{"formula": "CaPbTi2O6", "sg": "Pmm2", "case": "ε_[010] = -0.75%, uniaxial", "xc": "CHGNet 0.3.0 (machine-learned potential)", "remark": "doubtful: it relaxed to a cell whose proportions differ from the given one's by over 8%", "V/N [A^3/atom]": 14}
{"formula": "VPtSi", "sg": "F-43m", "xc": "rSCAN", "V/N [A^3/atom]": 16}
{"formula": "CoPd", "sg": "P-6m2", "case": "ε_[0001] = -0.75%, uniaxial", "xc": "GGA-PBE", "V/N [A^3/atom]": 13}
{"formula": "AgGa", "sg": "Pm-3m", "xc": "vdW-DF-cx", "V/N [A^3/atom]": 17, "experiment": "volume 15.94 Å³/atom (diffraction)"}
{"formula": "HgZn3Se2Te2", "sg": "Pmm2", "case": "+0.5% equibiaxial strain in (001)", "xc": "PET-OMat-S (machine-learned potential)", "V/N [A^3/atom]": 28}
{"formula": "NbIrAl2", "sg": "I-4m2", "xc": "r²SCAN", "V/N [A^3/atom]": 15}
{"formula": "MgCl2", "sg": "P4_2/mnm", "xc": "GGA-PBEsol", "V/N [A^3/atom]": 22, "experiment": "MgCl2 (P-3m1): volume 22.68 Å³/atom (diffraction)"}
{"formula": "GeSiCSn", "sg": "P3m1", "case": "at 12 GPa", "xc": "GGA-PBE", "V/N [A^3/atom]": 17}
{"formula": "Mg2Co3Cu3C2", "sg": "P-4m2", "case": "at 7.5 gigapascals", "xc": "r²SCAN", "V/N [A^3/atom]": 11}
{"formula": "HfTi2N3", "sg": "C2/m", "case": "+3% equibiaxial strain in (001)", "xc": "PET-OMat-S (machine-learned potential)", "V/N [A^3/atom]": 11}
{"formula": "Cd2ZnSeTe2", "sg": "Imm2", "case": "+3% equibiaxial strain in (100)", "xc": "r²SCAN", "V/N [A^3/atom]": 32}
{"formula": "ordered GaSe0.625S0.375", "sg": "Pm", "xc": "PET-OMat-S+D3(BJ) (machine-learned potential)", "V/N [A^3/atom]": 23}
{"formula": "ordered W0.5Mo0.5Te2", "sg": "P-6m2", "xc": "LDA", "V/N [A^3/atom]": 24}
{"formula": "ordered Sn0.5Ge0.5O2", "sg": "Pnc2", "xc": "SevenNet-0 (machine-learned potential)", "V/N [A^3/atom]": 11}
{"formula": "TiO2-II", "case": "ε_[001] = +1.6%, uniaxial", "xc": "MACE-MPA-0 (machine-learned potential)", "V/N [A^3/atom]": 11, "experiment": "unstrained TiO2 (P42/mnm): volume 10.41 Å³/atom (diffraction)"}
{"formula": "KScPb2O6", "sg": "Amm2", "xc": "GGA-PBE", "V/N [A^3/atom]": 16}